Calculated properties

Q: What does DFT-PBEsol give for monoclinic ordered Mg₀.₂Zn₀.₈Se₀.₈Te₀.₂ [Cm]?
A: The volume is 24.2 Å³/atom.

Q: What does DFT-r2SCAN give for monoclinic Ga₄N₂PSb [Cm]?
A: The volume is 18.9 Å³/atom.

Task: estimate the DFT-r2SCAN result for monoclinic Cu₂HgSnSe₃Te [Cm] ((010) plane strained biaxially by -1%).
Answer: volume 25.7 Å³/atom

Q: What does DFT-r2SCAN give for PbCd3S2Te2 [P3m1]?
A: The volume is 32.1 Å³/atom.

Q: What does DFT-PBEsol give for BaMg5P4 [P-3m1] (+0.75% uniaxial strain along [1-100])?
A: The volume is 21.8 Å³/atom.

Task: estimate the DFT-PBEsol result for rhombohedral Li₂CaPbBr₆ [R3].
Answer: volume 27.8 Å³/atom

Q: What does PET-OMAD-S (machine-learned potential) give for trigonal InGaNBi [P3m1]?
A: The volume is 21.7 Å³/atom.

Q: What does DFT-PBEsol give for monoclinic CuAg₂C₃N₃S₃ [Cm] ((001) plane strained biaxially by +2.4%)?
A: The volume is 20.5 Å³/atom.

Task: estimate the DFT (LDA) result for orthorhombic ZrTiPbS₂ [Cmcm].
Answer: volume 19.7 Å³/atom

Task: estimate the PET-OMAD-S (machine-learned potential) result for V5Mo2 [I4/mmm].
Answer: volume 13.6 Å³/atom

Task: estimate the HISS result for YV2Ga2 [I4/mmm].
Answer: volume 17.3 Å³/atom

Q: What does r²SCAN+SOC give for rhombohedral LiThNSe [R-3m]?
A: The volume is 19.1 Å³/atom.

Q: What does SevenNet-l3i5 (machine-learned potential) give for tetragonal NaAgCdPbO₄ [I-4]?
A: The volume is 17.6 Å³/atom.

Q: What does r²SCAN+D3(BJ) give for tetragonal ordered Cd₀.₅Zn₀.₅SiP₂ [I-4]?
A: The volume is 19.8 Å³/atom.

Q: What does PET-OMat-S+D3(BJ) (machine-learned potential) give for Sc2SbAsO6 [R3m] (+0.8% biaxial strain in the (10-10) plane)?
A: The volume is 14.8 Å³/atom.

Q: What does DFT-PBEsol give for ellisite (Tl₃AsS₃)?
A: The volume is 25.7 Å³/atom.
In the lab, Tl3AsS3 (R3m) shows a volume of 26.41 Å³/atom (diffraction).